Simulation summary

- tetragonal TaRu: r²SCAN atomic volume 16 Å³ per atom; vs experimental value: volume = 15.79 Å³/atom (diffraction)
- Sb2S3 (space group R-3m): r2SCAN+D4 atomic volume 25 Å³ per atom; vs experimental value: Sb2S3 (Pnma): volume = 24.25 Å³/atom (diffraction)
- Cs2ZrSe3 (space group Cmcm): r2SCAN+rVV10 atomic volume 37 Å³ per atom
- Sc2MgGe2 (space group P4/mbm): r²SCAN atomic volume 19 Å³ per atom
- HfW2O8 (space group C2/c): HSEsol atomic volume 12 Å³ per atom
- Sr2ZnSn3 (space group P63/mmc): r²SCAN atomic volume 30 Å³ per atom
- Ba7CrNb4V4O24 (space group C2): HSE atomic volume 13 Å³ per atom
- Ca16ScSn14O46(NO2) (space group P-1), no spin: r2SCANh atomic volume 12 Å³ per atom
- Ca7HgTa32O88 (space group P312): r²SCAN atomic volume 13 Å³ per atom
- V6PtGe (space group Pm-3): OFR2 atomic volume 13 Å³ per atom
- LiSmCu2P2 (space group P-3m1): r²SCAN atomic volume 15 Å³ per atom
- Cu23VO24 (space group P-1): r2SCAN+U atomic volume 11 Å³ per atom
- In4S3 (space group Pnnm): r2SCAN+rVV10 atomic volume 25 Å³ per atom
- Zr4PtGa (space group I422): r²SCAN atomic volume 20 Å³ per atom
- In2Se2S (space group I41md): r²SCAN atomic volume 34 Å³ per atom
- Ra3WN4 (space group Pbca): r²SCAN atomic volume 23 Å³ per atom
- BiHg4S2Cl5 (space group P21): r2SCAN+rVV10 atomic volume 28 Å³ per atom
- SrCaPb (space group Pnma): HSE06+D3 atomic volume 34 Å³ per atom; vs experimental value: volume = 35.84 Å³/atom (diffraction)
- Sc4SiS2 (space group R-3m): r2SCAN+rVV10 atomic volume 20 Å³ per atom
- HfNbGe (space group I4/mmm): GGA-PBEsol atomic volume 18 Å³ per atom
- KInSe2 (space group I4/mcm): r2SCAN+rVV10 atomic volume 28 Å³ per atom; vs experimental value: KInSe2 (C2/c): volume = 31.17 Å³/atom (diffraction)
- Cr8Ru (space group I4/mmm): r²SCAN atomic volume 13 Å³ per atom
- Fe7Ga3 (space group C2/m): r²SCAN atomic volume 12 Å³ per atom
- AgAuSe (space group Cmcm): r2SCANh atomic volume 24 Å³ per atom